- CoAg4 (P-1): PBEsol calculated band-gap energy 0.0 eV
- B2 thallium(I) chloride: PET-OMAD-S (machine-learned potential) bulk modulus B0 29 GPa; vs experiment: bulk modulus = 23.8 GPa
- cubic STO: PBEsol (remark: doubtful: it includes the strain energy of another functional's geometry) formation energy per atom -3.2 eV per atom; vs experiment: formation enthalpy = -1680.7 kJ/mol (298 K)
- h-BN (P63/mmc), -1.6% uniaxial strain along [11-20]: HSE06@PBE (remark: doubtful: the cell may not be fully relaxed) calculated Eg (direct) 4.881 eV; vs experiment: BN (hexagonal (layered), P63/mmc): smallest direct gap = 6.42 eV (film, 300 K, photocurrent excitation spectroscopy)
- Cs4PbCl6 (R-3c), -2.4% biaxial strain in the (11-20) plane: PBE total energy per atom referenced to zero strain 3.960 meV atom⁻¹, mean in-plane normal stress in the tension-positive convention -0.591 GPa
- Pb5Ge11 (P3m1), +3% biaxial strain in the (0001) plane: PET-OMat-S (machine-learned potential) volume 31 A^3/atom
- 1T-chromium disulfide: HSE06 total magnetic moment per atom 0.7 Bohr magnetons per atom
- CeCo2GeSi (I4mm): SCAN total magnetic moment per atom 0.3 Bohr magnetons per atom
- BaAl2SnO6 (R32): vdW-DF average electron effective mass 0.23 m₀
- LiAlH4 (I41/a), +1% uniaxial strain along [001]: PBEsol calculated Eg (direct) 3.583 eV
- GeO, sheet: PBE (remark: doubtful) reciprocal of the direction-averaged inverse hole effective mass 1.893 m₀
- VMoN2 (P-3m1), +3% biaxial strain in the (0001) plane, other dimensions held: PBEsol DOS near EF (about ±0.2 eV) 0.505 states/eV per atom, average electron speed at the Fermi level 4.570 10⁵ m/s, total energy per atom referenced to zero strain 39.27 meV atom⁻¹, mean in-plane normal stress in the tension-positive convention 21.44 GPa